Simulation summary

* Na$_{2}$CuF$_{4}$ in P2$_{1}$/c, no. 14: CHGNet 0.3.0 (machine-learned potential) volume per atom 12.8 Å³/atom; vs experiment: volume = 12.26 Å³/atom (diffraction)
* ZrTa$_{2}$TiSi$_{4}$ in Pmm2, no. 25, -1.5% uniaxial strain parallel to [010]: DFT (PBE) volume per atom 16.1 Å³/atom
* TaNb in Cmmm, no. 65, cell parameters taken from TaMo: DFT (PBE) DOS(E$_{F}$) 1.323 states/eV per atom, avg. Fermi velocity v$_{F}$ 5.589 10⁵ m/s, Hill-averaged shear modulus G$_{H}$ 58.03 GPa, Young's modulus (Voigt–Reuss–Hill average) 161.1 GPa, VRH Poisson's ratio 0.388, polycrystalline longitudinal sound velocity 4.856 km s⁻¹
* SrHfBi$_{2}$Sb$_{4}$ in P4/mmm, no. 123, pressure: 3 GPa: DFT (PBEsol) volume per atom 26.0 Å³/atom
* HfZrO4 in P-4m2: PET-OMAD-S (machine-learned potential) volume per atom 11.0 Å³/atom
* LuSc$_{3}$Ga$_{2}$Al$_{2}$O$_{12}$ in R3, no. 146: DFT (PBE) lowest optical phonon frequency at Γ (imaginary shown as negative) 115.0 cm-1
* Al$_{6}$PAs$_{5}$ in Pm, no. 6: DFT (PBEsol) lowest optical phonon frequency at Γ (imaginary shown as negative) 65.00 cm-1, relative permittivity ε$_{r}$ (electronic contribution, averaged over directions) 9.349, n$_{∞}$ (orientational average) 3.058
* SnGeO4 in Cmmm: CHGNet 0.3.0 (machine-learned potential) volume per atom 11.2 Å³/atom
* B$_{6}$Sb in R$\bar{3}$m, no. 166: PET-OMAD-S (machine-learned potential) bulk modulus B 157 GPa
* RhAl$_{3}$ in R$\bar{3}$m, no. 166: PET-OMat-S (machine-learned potential) formation energy from the elements -0.41 eV/atom
* Mg$_{3}$ZnO$_{4}$ in Imm2, no. 44: r2SCAN+D3(BJ) theoretical bandgap energy 3.00 eV
* Ta$_{2}$TiN$_{3}$ in P$\bar{6}$, no. 174, cell parameters taken from Ta$_{2}$VN$_{3}$: TPSS average DOS within approximately ±0.2 eV of the Fermi level 0.237 states/eV per atom
* Sc$_{3}$InN$_{4}$ in Cmmm, no. 65, under biaxial strain of +1.2% in the (001) plane: DFT (PBEsol) m$_{h}$* (harmonic average over directions) 0.363 mₑ, energy relative to the unstrained structure 4.513 meV/atom, mean in-plane normal stress in the tension-positive convention 5.175 GPa
* SnGeO$_{2}$ in P4/nmm, no. 129, +3% uniaxial strain parallel to [110]: optB88-vdW volume per atom 17.5 Å³/atom
* molybdenum ditelluride, ultrathin sheet, uniaxial strain ε$_{yy}$ = -1.6%, y in-plane and ⊥ shortest lattice vector: DFT-LDA (remark: doubtful) average electron effective mass 0.59 mₑ
* LaHg$_{2}$ in P6/mmm, no. 191, (0001) in-plane biaxial strain of -3%, no out-of-plane cell relaxation: r2SCAN+SOC theoretical bandgap energy 0.00 eV